1. dicobalt boride (space group I4/mcm, tetragonal): MACE-MPA-0 (machine-learned potential) cell volume per atom 8.6 Å^3/atom [expt.: volume 8.85 Å³/atom (diffraction)]
2. CaAl2Te4 (space group Cccm), Bi substituting for Te (site 2 of 2), 1 in 16: GGA-PBEsol total spin moment ms of the cell 1 μ_B, largest on-site spin moment 0.241 μ_B
3. MgGa8 (space group I4/mmm, tetragonal): GGA-PBEsol cell volume per atom 17.8 Å^3/atom
4. β-arsenic telluride, free-standing 2D crystal, 3 ML: MVS IP 4.77 eV
5. LaRuRhAs2 (space group I-4m2), neutral La-on-Ru antisite, 25-atom cell: r2SCAN meta-GGA average outward relaxation of the first-neighbor shell around the defect 0.387 Å, maximum host-atom displacement Δr_max 0.399 Å
6. MgMn2Rh3 (space group P4/mmm), (101) surface, 11.4 Å film: r2SCAN+rVV10 (remark: doubtful: it includes the strain energy of another functional's geometry) surface energy 2.31 J m-2
7. In6P2As3Sb (space group C2, monoclinic): HSE06 hybrid DFT computed largest gap near EF 0.561 eV, computed HOMO-LUMO energy gap ΔEHL 0.561 eV
8. HfTiS4, Nb-for-Hf substitution in a sheet, 1-in-6 replacement: HSE06 hybrid DFT (remark: doubtful) substitution energy E_sub 2.27 eV
9. Sr4RhAg2, (110) film, about 13 Å thick (on the ordered crystal's own axes), with Ca for the outermost Sr: DFT-LDA electron work function 2.15 eV
10. ZnGaSnSb3 (space group Imm2), (010) surface, 8.9 Å film: HSE12+SOC (remark: doubtful: this k-mesh is coarse for a metal) E_vac − E_CBM 4.29 eV
11. CoRe2O8 (space group P-3m1, trigonal): r2SCAN+rVV10 N(E) within ~0.4 eV of EF 0.213 states/eV per atom, electron spin polarization in an energy window around EF -100 %, largest on-site spin moment 2.705 μ_B
12. LaHI2, free-standing 2D crystal: HSEsol computed largest gap near EF 4.144 eV, computed HOMO-LUMO energy gap ΔEHL 4.144 eV
13. Rb4SSe (space group R-3m), (11-20) surface, 11.0 Å film: GGA-PBEsol computed smallest valence-to-conduction band gap at the same k-point 1.669 eV
14. CrTiCN (space group P-1, triclinic), neutral antisite C on the N sublattice, 32 atoms/cell: HSE06 hybrid DFT (remark: doubtful: the result may owe much to the strain of another method's geometry) N(E) within ~0.4 eV of EF 0.119 states/eV per atom, electron spin polarization in an energy window around EF -6.77 %, total spin moment ms of the cell 0.529 μ_B
15. YAgS2 (space group C2/m, monoclinic), (110) facet, 11.5 Å slab: HISS+SOC (remark: doubtful: it includes the strain energy of another functional's geometry) surface energy 0.66 J m-2
16. Cs2Rh2NiS4, (110)-oriented film, thickness t ≈ 8 Å (ordered-cell indices), Te substitution at the outermost S sites: HSE06 hybrid DFT (remark: doubtful) computed electronic band gap 0.35 eV
17. ZrTaCoSi2 (space group I-4m2, tetragonal): r2SCAN meta-GGA N(E) within ~0.4 eV of EF 0.547 states/eV per atom, electron spin polarization in an energy window around EF 2.11 %, largest on-site spin moment 1.522 μ_B
18. CaMgAl (space group P-62m), (10-10) surface, 6.8 Å film: GGA-PBEsol surface energy 0.96 J m-2
19. La2Zn5Sn (space group P21/m, monoclinic): r2SCAN+rVV10 N(E) within ~0.4 eV of EF 0.435 states/eV per atom
20. CaInClBr2 (space group Cmcm, orthorhombic): r2SCAN meta-GGA CBM effective mass 2.13 m_0
21. BaGa (space group P63/mmc, hexagonal), (11-20) facet, 8.4 Å slab: HSE06 hybrid DFT electron work function 2.76 eV
22. Hf4Ru7Ge6 (space group Im-3m, cubic), Nb-for-Hf substitution, 1-in-8 replacement: GGA-PBEsol substitution energy E_sub 1.26 eV
23. SrGeN2 (space group P21/c, monoclinic), (001) facet, 5.2 Å slab: r2SCAN+SOC computed electronic band gap 1.71 eV
24. MgScPtAu (space group F-43m, cubic), Cd-for-Au substitution, 1-in-16 replacement: DFT-LDA (remark: doubtful: it includes the strain energy of another functional's geometry) substitution energy E_sub 0.88 eV
25. TiSn3S6Se2 (space group C2, monoclinic), Sb-for-Se substitution, 1-in-4 replacement: r2SCAN meta-GGA substitution energy E_sub 1.65 eV
26. MgTiIrRh (space group F-43m, cubic), Fe-for-Rh substitution, 1-in-8 replacement: HSE06 hybrid DFT (remark: doubtful) N(E) within ~0.4 eV of EF 0.205 states/eV per atom
27. CrAl7 (space group Fm-3m), neutral He interstitial, 32-atom cell: r2SCAN meta-GGA (remark: doubtful: this method may have relaxed the cell to another structure than the given one) N(E) within ~0.4 eV of EF 0.391 states/eV per atom, electron spin polarization in an energy window around EF -0.59 %, total spin moment ms of the cell 13.29 μ_B, largest on-site spin moment 3.313 μ_B
28. LaYNiCu (space group Amm2, orthorhombic), (010) facet, 5.6 Å slab: GGA-PBEsol surface energy 1.25 J m-2
29. ZrAuIn (space group P63mc), (11-20) surface, 4.6 Å film: r2SCAN meta-GGA N(E) within ~0.2 eV of EF 0.939 states/eV per atom
30. FePdNi2N (space group P4/mmm, tetragonal), P-for-N substitution, 1-in-6 replacement: r2SCAN meta-GGA N(E) within ~0.4 eV of EF 0.721 states/eV per atom, electron spin polarization in an energy window around EF -46.44 %, total spin moment ms of the cell 22.82 μ_B, largest on-site spin moment 3.083 μ_B
31. TiNi2Si6 (space group P-3m1, trigonal): GGA-PBEsol cell volume per atom 14.0 Å^3/atom
32. SrInB2O6 (space group R-3, rhombohedral), Ge-for-B substitution, 1-in-8 replacement: r2SCAN+SOC (remark: doubtful: it includes the strain energy of another functional's geometry) substitution energy E_sub 1.18 eV